Calculated properties

- tetragonal TaSbO5 [P4/n]: DFT (PBEsol) static dielectric constant 24.5
- monoclinic MgSnF6 [C2/m]: DFT (r2SCAN) static dielectric constant 4.6
- NaAu3TiS4 [P-43m]: DFT (r2SCAN) (remark: doubtful) static dielectric constant 9.7
- triclinic RbICl [P-1]: DFT (r2SCAN) static dielectric constant 7.6
- trigonal MgCdSTe [P3m1]: DFT (PBEsol) (remark: doubtful) static dielectric constant 9.4
- CsNa2H3 [Immm]: DFT (LDA) static dielectric constant 9.1
- tetragonal NaN3 [I4/mcm]: r2SCAN+D3(BJ)-ATM static dielectric constant 6.8; vs experiment: NaN3 (R-3m): static permittivity = 6.4
- monoclinic Sb2SO6 [C2/c], biaxially strained by -2.25% in the (010) plane: DFT (r2SCAN) static dielectric constant 12.5
- cubic K2CaMgF6 [Fm-3m], lattice fixed to that of Rb2CaMgF6: DFT (PBEsol) (remark: doubtful: two programs disagree under PBEsol) static dielectric constant 17.0
- rhombohedral AgIrS2 [R-3m]: DFT (PBEsol) (remark: doubtful) static dielectric constant 13.0
- trigonal CsMgBiBr6 [P312]: DFT (r2SCAN) static dielectric constant 7.6
- cubic Li3SbS4 [P-43m], biaxially strained by -0.5% in the (001) plane: DFT (r2SCAN) static dielectric constant 6.5
- RbMgAgTe2 [I-4m2]: DFT (r2SCAN) static dielectric constant 10.3
- SrO [F-43m], on the lattice of BaO: DFT (LDA) static dielectric constant 8.7; vs experiment: unstrained SrO (cubic, Fm-3m): static permittivity = 13.3
- trigonal AlInWO6 [P312], +2% (10-10) biaxial strain, out-of-plane dimension fixed: DFT (PBEsol) static dielectric constant 39.2
- monoclinic CaWO4 [P2/c]: DFT (PBEsol) static dielectric constant 14.7; vs experiment: CaWO4 (I41/a): static permittivity = 10 (ceramic, microwave frequency, sintered 1150 C)
- tetragonal NaLiIn2Se4 [I-4], lattice fixed to that of NaLiGa2Se4: DFT (PBEsol) static dielectric constant 8.7
- orthorhombic In2TeS [Pmn2_1]: DFT (PBEsol) (remark: doubtful: it relaxed to a cell whose proportions differ from the given one's by over 8%) static dielectric constant 24.3
- monoclinic CsRbAs2F8 [C2]: DFT (PBEsol) static dielectric constant 6.7
- monoclinic InPS2Se2 [C2]: DFT (PBEsol) static dielectric constant 10.7
- tetragonal BeZnCd2Se4 [P-42m]: r2SCAN+D4 static dielectric constant 9.5
- triclinic Zn2SeSF2 [P1]: DFT (r2SCAN) static dielectric constant 5.7
- AgSc2AsSe2 [I-4m2]: DFT (r2SCAN) static dielectric constant 9.9
- tetragonal Cs2SeI4 [I4/mmm], biaxially strained by -1.5% in the (001) plane: DFT (r2SCAN) static dielectric constant 6.9
- orthorhombic ZnMg3SeS3 [Pmm2]: r2SCAN+D4 static dielectric constant 6.9
- rhombohedral NaBiTe2 [R-3m]: DFT (r2SCAN) static dielectric constant 45.6
- SrHfV2O8 [C2/m], +1.5% uniaxial strain along [001]: DFT (PBEsol) static dielectric constant 15.1
- tetragonal In2Al3PAs4 [I-4m2], under 6 GPa: DFT (PBEsol) (remark: doubtful) static dielectric constant 12.4
- rhombohedral Na2LiAg3C6 [R32], uniaxial [11-20] strain of +0.75%: DFT (r2SCAN) static dielectric constant 5.0
- CdIn2SiO6 [R3], +2.25% biaxial strain in the (0001) plane, other dimensions held: DFT (PBEsol) static dielectric constant 17.5
- monoclinic Rb2MgZnSTe2 [Cm], lattice fixed to that of K2MgZnSTe2: DFT (r2SCAN) static dielectric constant 8.1
- HfSiO4 [I41/amd], +3% biaxial strain in the (001) plane: r2SCAN+D3(BJ) static dielectric constant 12.1; vs experiment: unstrained HfSiO4 (I41/amd): static permittivity = 9.71 (powder, LCR meter at 1 MHz)